Calculated properties

V₂Ru₄ZnSn (No. 123), element: Sn by harmonic phonons in HSE06 (as a correction to r²SCAN's) => root-mean-square displacement of Sn along one axis at 0 K by HSE06 0.0296 Å, root-mean-square displacement of Sn along one axis at 298 K by HSE06 0.054 Å
bismuth chromite (No. 161), wavelength: 193 by HSE06 => refractive index at 193 nm on HSE06's bands 3.12, birefringence at 193 nm on HSE06's bands 0.113
nickel oxide (No. 164) by r²SCAN+U => shear modulus 43 GPa, Young's modulus 118 GPa [lab value: NiO (Fm-3m): shear modulus = 90.8 GPa (at 298 K, from the elastic constants), Young's modulus = 220 GPa (298 K, fully dense)]
HfO(SeO₃) (No. 15) by r²SCAN+D4 => density 5.91 g/cm³, energy above competing phases 28 meV/atom